Simulation summary

## InAlN2 (#156)
DFT (PBE) results
volume: 13.3 Å³/atom

## NiO, sheet, +1% biaxial strain in its plane
hybrid DFT (HSE06) results
remark: doubtful: this k-mesh is coarse for a metal
work function: 4.99 eV

## ZrTiN2 (P4/mmm)
DFT (PBEsol) results
lattice constant a: 3.115 Å
lattice constant c: 4.395 Å
density: 6.505 g/cm³
mean distance to the nearest neighbour: 2.198 Å

## CdGePSb (#160), at the lattice parameters of CdGePAs
rev-vdW-DF2 results
remark: doubtful
density of states within about 0.2 eV of the Fermi level: 0.517 states/eV per atom

## PbSnP2 (#160), (0001) biaxial strain, ε = +4.5%
PBE+D3(BJ) results
remark: doubtful
energy relative to the unstrained cell: 27.88 meV/atom

## Ge2TeSe, sheet, +2% uniaxial strain along a shortest lattice vector, other dimensions held
DFT (PBE) results
mean distance to the nearest neighbour: 2.625 Å
height between the outermost atoms: 2.803 Å
shortest distance from Se to its first shell of neighbours: 2.524 Å
longest distance from Se to its first shell of neighbours: 2.705 Å

## NbIr3 (Pm-3m)
DFT (r2SCAN) results
volume: 14.8 Å³/atom
expt.: volume 14.75 Å³/atom (diffraction)

## LiCl (F-43m)
PBE0 results
calculated smallest direct gap: 8.198 eV
expt.: LiCl (NaCl structure, Fm-3m): band gap 9.4 eV

## siderite (FeCO3) (#167), (11-20) biaxial strain, ε = -1%
DFT (PBEsol) results
net moment: 0.80 μB/atom

## Sc2YAlN4 (#47), pressure: 5 GPa
DFT (PBEsol) results
lattice constant a: 3.114 Å
lattice constant b: 4.552 Å
lattice constant c: 6.250 Å
density: 4.907 g/cm³
mean distance to the nearest neighbour: 2.157 Å
mean distance from the Y site to its 6 nearest neighbours: 2.316 Å

## HfSSe, sheet
DFT (PBE) results
ionization energy: 5.69 eV

## VWSi4 (#65), +1% strain along the [100] axis, no transverse cell relaxation
DFT (r2SCAN) results
mean distance to the nearest neighbour: 2.568 Å
shortest distance from V to its first shell of neighbours: 2.575 Å
longest distance from V to its first shell of neighbours: 2.616 Å

## Fe2Co5Pd3 (P3m1)
EAM (force field) results
remark: without LO-TO splitting
top optical phonon: 302 cm-1

## PtSSe, sheet
DFT (PBE) results
calculated band gap: 1.54 eV

## Bi3SbS3Te3, sheet, +1% equibiaxial in-plane strain
HSE06@PBE results
remark: doubtful
ionization energy: 6.06 eV

## AlB5P6 (P-62m)
rVV10 results
volume: 18.0 Å³/atom